{"compound": "hexagonal Pt2Pd7", "space_group": "No. 189", "system": "(10-10) slab, 19.7 Å film", "method": "PBEsol", "DOS within ~0.2 eV of E_F [states/eV per atom]": 2.039}
{"compound": "tetragonal V5MnFe4", "space_group": "No. 123", "method": "PBEsol", "DOS within ~0.2 eV of E_F [states/eV per atom]": 1.192, "spin polarisation near the Fermi level [%]": 57.01, "maximum spin magnetic moment on a single atom [Bohr magnetons]": 0.952}
{"compound": "tetragonal Hf2TiCrN4", "space_group": "No. 119", "system": "(100) slab, 8.8 Å film", "method": "HSE03", "DOS within ~0.2 eV of E_F [states/eV per atom]": 0.165, "spin polarisation near the Fermi level [%]": -6.50, "maximum spin magnetic moment on a single atom [Bohr magnetons]": 3.213}
{"compound": "monoclinic Ti3Cu2Al4", "space_group": "No. 12", "system": "(010) slab, 8.5 Å film", "method": "LDA", "DOS within ~0.2 eV of E_F [states/eV per atom]": 0.840}
{"compound": "rhombohedral Mn3Sn2", "space_group": "No. 166", "method": "r2SCAN", "remark": "not the ground state", "DOS within ~0.2 eV of E_F [states/eV per atom]": 0.722, "spin polarisation near the Fermi level [%]": -43.84, "maximum spin magnetic moment on a single atom [Bohr magnetons]": 3.748, "expt.": "Mn3Sn2 (Pnma): ordered moment = 3 μB (powder, for Mn, neutron diffraction at low temperature)"}
{"compound": "tetragonal YCo2P2", "space_group": "No. 129", "method": "r2SCAN", "DOS within ~0.2 eV of E_F [states/eV per atom]": 0.448, "spin polarisation near the Fermi level [%]": -0.46, "maximum spin magnetic moment on a single atom [Bohr magnetons]": 0.808}
{"compound": "tetragonal Ti4IrCu", "space_group": "No. 123", "method": "HSE06", "DOS within ~0.2 eV of E_F [states/eV per atom]": 0.382}
{"compound": "Ni2SnSb", "space_group": "P-6m2", "system": "(11-20) surface, 3.9 Å film", "method": "vdW-DF", "remark": "doubtful", "DOS within ~0.2 eV of E_F [states/eV per atom]": 0.470}
{"compound": "Ca5Ag4Zn", "system": "(101) surface slab, about 7 Å thick ({510} on the underlying cubic axes)", "method": "HISS+SOC", "DOS within ~0.2 eV of E_F [states/eV per atom]": 0.455}
{"compound": "tetragonal NbPd4", "space_group": "No. 87", "system": "(100) slab, 15.6 Å film", "method": "HSE06", "DOS within ~0.2 eV of E_F [states/eV per atom]": 0.426}
{"compound": "monoclinic TiVN", "space_group": "No. 14", "system": "(100) slab, 10.0 Å film", "method": "r2SCAN", "DOS within ~0.2 eV of E_F [states/eV per atom]": 0.691}
{"compound": "orthorhombic V11Ru", "space_group": "No. 71", "system": "(001) slab, 12.5 Å film", "method": "PBEsol", "DOS within ~0.2 eV of E_F [states/eV per atom]": 1.312}